Formula; Space group; Case; Method; Cell volume per atom [Å³/atom]; measured
InSe3; P1; -; PET-OMat-S+D3(BJ) (machine-learned potential); 28.2; -
orthorhombic Si₇C; Pmm2, No. 25; uniaxial [100] strain of -0.8%; r2SCAN; 17.2; -
tetragonal Rb₂ZnGeSe₄; I4̄2m, No. 121; ε_biax = -1% in the (100) plane; PBEsol; 27.0; -
triclinic Ge₃Se₄O₂; P1, No. 1; -; HSE06; 23.5; -
hexagonal LaPt₂Al₃; P6/mmm, No. 191; -; r2SCAN+SOC; 18.5; -
CsZnSb; P-6m2; -; PET-OMat-S+D3(BJ) (machine-learned potential); 35.8; -
monoclinic ordered MgSe₀.₇₅Te₀.₂₅; Cm, No. 8; -; PBEsol; 27.8; -
tetragonal ordered ZnS₀.₇₅Se₀.₂₅; P4̄m2, No. 115; pressure: 8 GPa; HSE06; 18.9; -
monoclinic K₂MgZnSTe₂; Cm, No. 8; -; LDA; 28.9; -
orthorhombic CaEu₂La₃Zn₃In₃; Imm2, No. 44; -; HSE12s; 29.8; -
orthorhombic ordered Si₀.₅Ge₀.₅; Fmmm, No. 69; -; AM05; 22.8; -
Li2ScTlS2Se2; P1; -2.25% uniaxial strain along [010]; HSE06; 24.9; -
thortveitite-type Sc2Ge2O7; C2/m; +0.75% biaxial strain in the (100) plane; rigid-ion Morse (force field); 12.7; -
rhombohedral Al₄C₃; -; ε_biax = +1% in the (101̄0) plane; r2SCAN; 11.6; unstrained Al4C3 (R-3m): volume 11.42 Å³/atom (diffraction)
orthorhombic ZnZr₃; Pmm2, No. 25; -; PET-OMat-S (machine-learned potential); 21.1; -
rhombohedral Sc₂PbTiO₆; R3, No. 146; ε_biax = +1.2% in the (0001) plane; MACE-MPA-0 (machine-learned potential); 13.0; -
trigonal SrCa₂S₃; P3̄m1, No. 164; -; PBEsol; 23.8; -
C54 TiGe₂; -; ε_biax = +0.5% in the (001) plane; PET-MAD-S 1.6 (machine-learned potential); 16.1; unstrained TiGe2 (Fddd): volume 15.97 Å³/atom (diffraction)
orthorhombic ordered Cd₀.₅Mg₀.₅Se; Pmc2₁, No. 26; -; HSE06; 27.7; -
rhombohedral MgHg₃S₂Te₂; R3m, No. 160; ε_biax = +1% in the (0001) plane; MACE-MPA-0 (machine-learned potential); 32.0; -
Ca2Rh; I4/mmm; -; PBEsol; 25.9; -
monoclinic La₄S₂TeSeH₄; C2/m, No. 12; ε_biax = -1.5% in the (010) plane; r2SCAN; 19.3; -
SbSI; P3m1; -; HSE06+D3; 31.4; SbSI (Pnma): volume 29.73 Å³/atom (diffraction)
Cd4Te3Se; P-43m; -; r2SCAN; 33.6; -